| Crystal | Space group | Case | Functional | Remark | Result | lab value |
|---|---|---|---|---|---|---|
| HfMo2CN2 | P3m1 | - | PW91 | - | density of states within about 0.2 eV of the Fermi level 0.513 states/eV per atom | - |
| Co$_{2}$PtNi$_{2}$ | R3m, #160 | -1.2% biaxial strain in the (0001) plane | PET-OMat-S (machine-learned potential) | - | energy relative to the unstrained cell 5.172 meV/atom; mean in-plane stress, positive in tension -5.883 GPa | - |
| Re2Zn | I4/mmm | - | DFT-PBEsol | - | density of states within about 0.2 eV of the Fermi level 0.377 states/eV per atom; mean Fermi velocity 5.211 10⁵ m/s | - |
| BCT-ZnO | - | +1% biaxial strain in the (001) plane | DFT-PBE | - | lowest optical phonon at the zone centre (negative if imaginary) 60.28 cm⁻¹ | - |
| MgAl | R-3m, #166 | - | DFT-PBEsol | - | density of states within about 0.4 eV of the Fermi level 0.416 states/eV per atom | - |
| HfSiC$_{2}$ | P3m1, #156 | - | MACE-MPA-0 (machine-learned potential) | - | shear modulus (Hill average) 22.82 GPa; Young's modulus (Hill average) 65.42 GPa; elastic constant C11 257.2 GPa; elastic constant C12 135.6 GPa; elastic constant C13 100.2 GPa; elastic constant C33 289.9 GPa | - |
| Eu$_{3}$ReB$_{7}$ | Cmcm, #63 | - | PBE+U | - | magnetic moment 1.9 μB/atom | - |
| ordered Si$_{0.5}$Ge$_{0.5}$ | P6$_{3}$mc, #186 | - | DFT-PBEsol | - | calculated band gap 0.4 eV | Si0.5Ge0.5 (alloy, amorphous): optical gap = 1.43 eV (film, hydrogenated a-Si,Ge:H, about 50 at.% Ge, magnetron sputtered, Tauc plot) |
| NbWS$_{2}$Se$_{2}$ | P3m1, #156 | - | GFN1-xTB (tight binding) | - | volume 18 Å³/atom | - |
| ordered W$_{0.25}$Mo$_{0.75}$ | Cmmm, #65 | - | DFT-PBEsol | - | lattice constant a 3.138 Å; lattice constant b 4.437 Å; lattice constant c 8.882 Å; density 12.66 g/cm³; mean distance to the nearest neighbour 2.714 Å; shortest distance from W to its first shell of neighbours 2.717 Å | - |
| VPtSi | F-43m, #216 | - | DFT-PBEsol | - | magnetic moment 0.3 μB/atom | - |
| ordered Hf$_{0.75}$Zr$_{0.25}$O$_{2}$ | P-1, #2 | - | SevenNet-l3i5 (machine-learned potential) | - | bulk modulus 170 GPa | - |
| ordered TiSi$_{0.75}$Ge$_{0.25}$ | P2/m, #10 | +1.6% uniaxial strain along [001] | DFT-PBEsol | - | density of states within about 0.2 eV of the Fermi level 0.526 states/eV per atom; energy relative to the unstrained cell 1.876 meV/atom; uniaxial stress, positive in tension 2.697 GPa | - |
| ordered Cd$_{0.5}$Zn$_{0.5}$Te | P-4m2, #115 | -3% biaxial strain in the (001) plane | revTPSS | - | hole mass (harmonic mean over directions) 0.189 m_e; energy relative to the unstrained cell 11.29 meV/atom; mean in-plane stress, positive in tension -1.560 GPa | - |
| S | P3$_{1}$21, #152 | +2.25% biaxial strain in the (0001) plane | revPBE+D3 | - | volume 27 Å³/atom | unstrained S (Fddd): volume = 25.78 Å³/atom (diffraction) |
| Ag$_{3}$In$_{2}$Sn | P4/mmm, #123 | +0.75% uniaxial strain along [100] | MACE-MPA-0 (machine-learned potential) | - | volume 22 Å³/atom | - |
| ZnCd2Hg3S3Te3 | Cm | -0.5% biaxial strain in the (001) plane | DFT (LDA) | - | volume 28 Å³/atom | - |
| ordered Ge$_{0.2}$Si$_{0.8}$C | R3m, #160 | - | DFT (LDA) | - | volume 11 Å³/atom | - |
| ordered W$_{0.5}$Mo$_{0.5}$S$_{2}$ | P-6m2, #187 | +2.4% biaxial strain in the (0001) plane | GFN1-xTB (tight binding) | doubtful: it relaxed to a cell whose proportions differ from the given one's by over 8% | volume 18 Å³/atom | - |
| Hf2WSiO8 | I-4m2 | - | DFT-PBEsol | - | formation energy -2.8 eV/atom | - |
| NbZrV$_{2}$Si$_{4}$ | Pmm2, #25 | - | DFT-r2SCAN | - | volume 15 Å³/atom | - |
| ordered SnS$_{1.75}$Se$_{0.25}$ | R3m, #160 | -1.2% uniaxial strain along [11-20] | DFT-PBEsol | - | volume 23 Å³/atom | - |
| B2 TiRh | Pm-3m, #221 | - | DFT-r2SCAN | - | volume 15 Å³/atom | TiRh (P4/mmm): volume = 14.60 Å³/atom (diffraction) |
| Ba$_{2}$Mn$_{3}$As$_{2}$O$_{2}$ | I4/mmm, #139 | on the lattice of Ba2Zn3As2O2 | DFT-PBEsol | - | calculated band gap 0.0 eV | - |